Calculated properties

[DFT (PBEsol)] La2CuC (space group Immm, No. 71): average volume per atom = 24.2 Å³ per atom
[GFN1-xTB (tight binding)] zirconium triselenide (space group P21/m, No. 11), (001)-plane biaxial strain: +3%: calculated minimum direct band gap = 0.641 eV
[DFT (PBEsol)] PdTeSe (space group Pmn21, No. 31): electron-phonon coupling parameter = 0.750, electronic mean free path at room temperature = 3.641 nm
[DFT (PBEsol)] LaRu2SiAs (space group I4mm, No. 107), at a pressure of 6 GPa: density of states within about 0.2 eV of the Fermi energy = 0.438 states/eV per atom
[DFT (PBEsol)] AlN (space group F-43m), at 3 GPa: calculated band gap = 3.19 eV [measured: AlN (zincblende, F-43m) at ambient pressure: band gap 5.34 eV]
[DFT (PBEsol)] NbWSiC3 (space group P3m1, No. 156): average volume per atom = 12.2 Å³ per atom
[r2SCAN meta-GGA] Ge2Sn4Se5Te (space group P3m1, No. 156): minimum optical phonon frequency ω_min at the Γ point (imaginary modes negative) = 25.24 cm-1
[r2SCAN meta-GGA] Fr6Se2IBr (space group P-6m2, No. 187): minimum optical phonon frequency ω_min at the Γ point (imaginary modes negative) = -26.88 cm-1, ε∞ (isotropic average) = 3.151, n_avg (long-wavelength limit, mean over directions) = 1.775
[r2SCAN+rVV10] CdTiWO6 (space group P312, No. 149): average volume per atom = 11.9 Å³ per atom
[r2SCAN meta-GGA] In5N4P (space group R3m, No. 160) (remark: without LO-TO splitting): highest optical phonon frequency at Γ = 568 cm-1
[rMGGAC] Rb2CrF5 (space group P4/mmm, No. 123): magnetic moment = 0.00 Bohr magnetons per atom
[DFT (PBEsol)] InGaSTe (space group Pmn21, No. 31): bulk modulus B = 28 GPa
[SCAN] Cs2HgS2 (space group I4/mmm, No. 139) (remark: doubtful): directionally averaged hole effective mass (harmonic mean) = 1.456 m_0
[DFT (PBEsol)] CdZnSc4O8 (space group F-43m, No. 216): minimum optical phonon frequency ω_min at the Γ point (imaginary modes negative) = 116.3 cm-1, ε∞ (isotropic average) = 4.580, mean phonon thermal conductivity κph at a temperature of 300 K = 8.770 W/mK, Tr(κL)/3 at room temperature with zero isotopic mass variance = 8.860 W/mK, n_avg (long-wavelength limit, mean over directions) = 2.140, birefringence (ne − no) = 0.000
[DFT (PBEsol)] In2Ga4NP4As (space group P1, No. 1), (100)-plane biaxial strain: +0.5%: E(ε) − E(0) = 0.466 meV per atom, average of the two in-plane principal stresses (tension taken as positive) = 0.731 GPa
[HSE06 hybrid DFT] Nb2S5 (space group C2/m, No. 12): calculated minimum direct band gap = 0.918 eV
[DFT (PBEsol)] CdHg2ZnTe4 (space group P-4m2, No. 115), (110)-plane biaxial strain: -2% (remark: without LO-TO splitting): highest optical phonon frequency at Γ = 173 cm-1
[HSE06 hybrid DFT] InGa4P2Sb3 (space group R3m, No. 160): average volume per atom = 26.5 Å³ per atom
[PET-OMat-S (machine-learned potential)] HfRhPtSi (space group I-4m2, No. 119) (remark: doubtful: the cell is unstable against strain in DFT): elastic constant C11 = 197.4 GPa, elastic constant C12 = 240.9 GPa, elastic constant C13 = 120.1 GPa, elastic constant C33 = 320.2 GPa, elastic constant C44 = 36.67 GPa
[DFT (PBEsol)] HfPd2Cu (space group I4/mmm, No. 139): density of states within about 0.2 eV of the Fermi energy = 0.365 states/eV per atom, average band velocity magnitude at EF = 5.475 10⁵ m/s, VRH shear modulus G = 72.81 GPa, polycrystalline Young's modulus (Hill) = 193.4 GPa, elastic constant C11 = 239.0 GPa, elastic constant C12 = 167.6 GPa
[SCAN+rVV10] monoclinic arsenic telluride, under uniaxial strain of -3% in the [001] direction: average volume per atom = 28.2 Å³ per atom [measured: unstrained As2Te3 (C2/m): volume 28.47 Å³/atom (diffraction)]
[r2SCAN meta-GGA] YTiInGa (space group F-43m, No. 216), lattice fixed to that of YScInGa: magnetic moment = 0.47 Bohr magnetons per atom
[DFT (PBEsol)] rhombohedral BaTiO3 (space group R3m), +1% uniaxial strain along [11-20]: calculated minimum direct band gap = 2.479 eV [measured: unstrained BaTiO3 (P4mm): smallest direct gap 3.05 eV (298 K, optical absorption)]
[DFT (PBEsol)] BaPdInSn (space group R3m, No. 160): minimum optical phonon frequency ω_min at the Γ point (imaginary modes negative) = 76.57 cm-1, basal-plane ρe-ph at room temperature = 29.58 uOhm cm, phonon-induced electrical resistivity in the c direction at room temperature = 63.48 uOhm cm, electron-phonon coupling parameter = 0.517, electronic mean free path at room temperature = 6.229 nm
[EAM (force field)] Mo7Cu (space group P4/mmm, No. 123): average volume per atom = 15.4 Å³ per atom
[PET-OMat-S (machine-learned potential)] Zn3Se2Te (space group Pmm2, No. 25): minimum optical phonon frequency ω_min at the Γ point (imaginary modes negative) = 39.50 cm-1
[MACE-MPA-0 (machine-learned potential)] CrCuSe4 (space group P2/m, No. 10): average volume per atom = 22.0 Å³ per atom
[DFT-LDA] CaGaN (space group P42/mmc, No. 131): average volume per atom = 15.8 Å³ per atom [measured: CaGaN (P4/nmm): volume 16.05 Å³/atom (diffraction)]
[r2SCAN meta-GGA] TaVS5 (space group P-1): E_f = -0.83 eV per atom
[WC] infinite-layer CaCuO2, (110) plane strained biaxially by +1.6%, remaining dimensions unchanged: density of states within about 0.2 eV of the Fermi energy = 0.180 states/eV per atom, average band velocity magnitude at EF = 6.617 10⁵ m/s, E(ε) − E(0) = 5.345 meV per atom, average of the two in-plane principal stresses (tension taken as positive) = 4.524 GPa
[PBEsol+SOC] TcNiPdSe6 (space group P312, No. 149) (remark: doubtful: a missing or small moment may come from starting with too little spin, or none): magnetic moment = 0.01 Bohr magnetons per atom
[PET-OMat-S (machine-learned potential)] Ti4ZnCoN2 (space group Amm2, No. 38), (010)-plane biaxial strain: +2.4%: minimum optical phonon frequency ω_min at the Γ point (imaginary modes negative) = -30.32 cm-1